Simulation summary

At the DSH level, O5 Pb1 Ti2 (Pmmn) (on the lattice of CaTi2O5) shows a calculated Eg of 4.38 eV.

According to SCAN, B2 RhAl (Pm-3m) (+1% biaxial strain in the (111) plane) has a V/N of 13.1 Å³ per atom.

At the PBEsol level, Ca1 Ge2 Zn2 (I4/mmm) (on the lattice of CaCu2Zn2) shows a ρλ along the c-axis of 10.88 10⁻¹⁶ Ω m².

According to PET-OMat-S+D3(BJ) (machine-learned potential), As1 Be1 Na1 (P4/nmm) has a GH of 34.58 GPa, a Hill-averaged Young's modulus of 84.66 GPa, an E − E(P63/mmc) of -13.09 meV atom⁻¹, a Poisson's ratio (Voigt–Reuss–Hill average) of 0.224, a longitudinal sound velocity vl (polycrystalline) of 5.203 km s⁻¹ and a polycrystalline transverse sound velocity of 3.103 km s⁻¹.

According to r2SCAN, wurtzite boron phosphide (+1.5% biaxial strain in the (11-20) plane) has a V/N of 12.0 Å³ per atom. As measured, unstrained BP (F-43m) has a volume of 11.68 Å³/atom (diffraction).

According to PET-OMAD-S (machine-learned potential), RuPdP (F-43m) (remark: without LO-TO splitting) has a top zone-centre optical mode of 338 cm^-1.

According to r2SCAN, D022 vanadium trialuminide (I4/mmm) (-1.6% uniaxial strain along [100]) has a cell length c of 8.258 Å, a crystal density of 3.821 g/cm3, a mean distance to the closest neighbouring atom of 2.635 Å, a shortest Al–neighbor distance in the first coordination shell of 2.635 Å, a d_max from Al to its first coordination shell of 2.801 Å and an avg. transverse strain εT of 0.416 %. In experiments on unstrained VAl3 (D022, I4/mmm), a = 3.78, c = 8.321 Å.

According to SCAN+rVV10, Rh1 Ta5 (P4/mmm) has a V/N of 16.8 Å³ per atom.

According to r2SCAN+SOC, Ta2Pb (I4/mmm) has an E_f of 0.28 eV/atom.

At the PBEsol level, ordered CsIn0.5Ga0.5H2 (Amm2) shows an orientationally averaged effective hole mass (harmonic average) of 0.234 m0, a GH of 7.50 GPa, a Hill-averaged Young's modulus of 19.60 GPa, a Poisson's ratio (Voigt–Reuss–Hill average) of 0.306 and a longitudinal sound velocity vl (polycrystalline) of 2.586 km s⁻¹.

At the vdW-DF level, Mg2HfZn6 (P6/mmm) shows a V/N of 17.1 Å³ per atom.

At the PBEsol level, Ti3Ge (I4/mmm) shows a lowest optical-branch frequency at the BZ center (negative for an imaginary mode) of 175.4 cm^-1, a basal-plane ρe-ph at room temperature of 43.08 micro-ohm cm, an e-ph resistivity at room temperature (I ∥ c) of 63.00 micro-ohm cm, an electron-phonon mass enhancement parameter λ of 0.522 and an electron mean free path at room temperature of 2.767 nm.

According to PBEsol, Al1 Lu2 O6 Y1 (R-3) has an E_f of -3.40 eV/atom.

According to GFN1-xTB (tight binding), As1 Ga4 N1 P2 (I-42m) (+1.8% shear strain between [110] and [001]) has a ΔE vs. the undeformed cell of 1.028 meV atom⁻¹ and a shearing stress (τ) of 0.915 GPa.

At the LDA level, Al2 C1 S1 (P-4m2) shows a Debye temperature ΘD from the average sound velocity of 678.0 K.

At the LDA level, Al1 K2 Te4 Tl1 (I-42m) shows an E_f of -0.69 eV/atom.

According to PBEsol, ordered Mg0.5Zn0.5Y (P4/mmm) has a bulk modulus of 51 GPa.

According to r2SCAN+rVV10, Ag2WS4 (I-42m) has an E_f of -0.41 eV/atom.

At the PBEsol level, Mg2 S1 Te6 Zn5 (R3m) shows a crystal density of 4.964 g/cm3, a mean distance to the closest neighbouring atom of 2.592 Å, a length of lattice vector a of 4.280 Å and an average nearest-neighbor distance at the 4-coordinate Mg site of 2.734 Å.

According to PBEsol, MgCd2Zn5O8 (P3m1) has a GH of 32.57 GPa, a Hill-averaged Young's modulus of 90.00 GPa, an elastic stiffness c11 of 168.7 GPa, an elastic stiffness c12 of 102.0 GPa and an elastic stiffness c13 of 98.69 GPa.

According to HSE06, Au2 In1 Ni1 (P4/mmm) has a calculated Eg of 0.00 eV.

According to r2SCAN+SOC, Ca1 Ir1 Sn1 (P4/nmm) (at 4.5 GPa) has a V/N of 21.9 Å³ per atom.

According to MACE-MPA-0 (machine-learned potential), Ge2 Ni1 Pt1 Ti2 (R3m) (remark: without LO-TO splitting) has a top zone-centre optical mode of 252 cm^-1.

At the MACE-MPA-0 (machine-learned potential) level, Bi1 La3 O12 Sc4 (P1) shows a polycrystalline transverse sound velocity of 3.361 km s⁻¹ and a Debye temperature ΘD from the average sound velocity of 463.8 K.